[DFT-PBEsol] In5P4Sb (I-4m2): volume = 27.1 Å³ per atom
[DFT-PBEsol] SnPdV6 (P3, No. 143): volume = 14.0 Å³ per atom
[PET-OMAD-S (machine-learned potential)] GaAlNAs (Pmm2, No. 25), 44% unlike-species pairs, Pmm2 ordering: volume = 16.1 Å³ per atom
[r2SCAN+D3(BJ)] C14H12O8S4 (P-1), +1% uniaxial strain along [001]: volume = 11.1 Å³ per atom [experiment: unstrained C14H12O8S4 (P-1): volume = 11.43 Å³/atom (100 K, diffraction)]
[DFT (r2SCAN)] Ag3Sr2BaO6 (C2/m, No. 12): volume = 15.5 Å³ per atom
[DFT-PBEsol] Pt4GeTe5 (R-3m, No. 166), under biaxial strain of -2.4% in the (11-20) plane: volume = 21.0 Å³ per atom
[r2SCAN+rVV10] C26H10N4 (P-1, No. 2), under an applied pressure of 8 GPa (remark: doubtful: the cell isn't fully relaxed): volume = 8.2 Å³ per atom [experiment: C26H10N4 (P-1) at ambient pressure: volume = 12.45 Å³/atom (100 K, diffraction)]
[vdW-DF-cx] SnAuSb (F-43m, No. 216): volume = 26.5 Å³ per atom
[DFT-PBEsol] Mo4V3 (I4/mmm, No. 139), under biaxial strain of +1.5% in the (110) plane: volume = 14.4 Å³ per atom
[PET-OMat-S (machine-learned potential)] Pd2Ni2Pt4Li (Imm2, No. 44): volume = 14.1 Å³ per atom
[MACE-MPA-0 (machine-learned potential)] CaCsSbCl6 (P312, No. 149), under biaxial strain of +0.5% in the (0001) plane: volume = 39.7 Å³ per atom
[PET-OMat-S (machine-learned potential)] Ni7FeB4 (Cmm2, No. 35): volume = 8.8 Å³ per atom
[DFT (r2SCAN)] PbPt5P (P4/mmm, No. 123), under biaxial strain of +1.2% in the (110) plane: volume = 16.7 Å³ per atom
[HISS] Al4SnRhSc (P4/mmm, No. 123): volume = 17.6 Å³ per atom
[DFT (r2SCAN)] AlCo3Mo2 (Cmmm, No. 65), under an applied pressure of 6 GPa: volume = 12.0 Å³ per atom
[rev-vdW-DF2] 3R-Lu2CCl2, under an applied pressure of 2 GPa: volume = 19.2 Å³ per atom